Calculated properties

Crystal  Space group  Method  Remark  Magnetic moment [Bohr magnetons per atom]  expt.
TaPt$_{12}$In$_{3}$  P4/mmm, No. 123  r²SCAN  -  0.00  -
Ca2MgAg3  P63/mmc  r²SCAN  -  0.00  -
YMgSn  P-62m, No. 189  r²SCAN  -  0.28  -
Hf$_{2}$MnCo$_{5}$B$_{2}$  P4/mbm, No. 127  r²SCAN  the magnetic order is undecided  0.55  -
K$_{2}$AsP$_{2}$  Fddd, No. 70  optB86b-vdW  -  0.00  -
NaTbSe$_{2}$  R-3m, No. 166  rev-vdW-DF2  4f moments left out  0.00  -
Fe$_3$UB$_2$  P6/mmm  r²SCAN  -  0.20  -
Y$_{3}$GaTe$_{2}$  C2/m, No. 12  r²SCAN  -  0.00  -
CaCu$_{3}$Ga$_{2}$Sb$_{2}$O$_{12}$  Pn-3, No. 201  r²SCAN  -  0.15  -
Cs3NaAu3  C2/m  r²SCAN  -  0.00  -
bismuth nickel manganese oxide  C2/c, No. 15  r2SCAN+U  -  0.50  Bi2NiMnO6 (monoclinic rock-salt ordered double perovskite, C2): saturation moment per atom = 0.41 μB (ceramic, 5 K, SQUID magnetometry)
H-lanthanum orthoborate  -  HSE06  -  0.00  -
Ho$_{2}$Co$_{2}$Ga  Immm, No. 71  r²SCAN  4f moments left out  0.47  -
TiRhAl$_{5}$  P4/mmm, No. 123  r²SCAN  -  0.00  -
Ba$_{5}$Sr$_{4}$Ca$_{4}$  I4/m, No. 87  r2SCAN+rVV10  the magnetic order is undecided  0.07  -
Y$_{5}$Ir$_{19}$P$_{12}$  P-62m, No. 189  r²SCAN  -  0.00  -
Ta$_{2}$S  Pbcm, No. 57  LDA  -  0.00  -
Cu$_{2}$SiSeS$_{2}$  Imm2, No. 44  r2SCAN+rVV10  -  0.00  -
Ga$_{2}$SiTe  I-42d, No. 122  r2SCANh  -  0.00  -
Pt4Si  P4/nmm  r²SCAN  -  0.00  -
δ-WN  P-6m2  r²SCAN  -  0.00  -
La$_{3}$AlO  Pm-3m, No. 221  r2SCAN+rVV10  -  0.00  -
Mo2GaB  P63/mmc  r²SCAN  -  0.00  -
Hf$_{3}$GeC$_{2}$  P6$_{3}$/mmc, No. 194  r²SCAN  -  0.00  -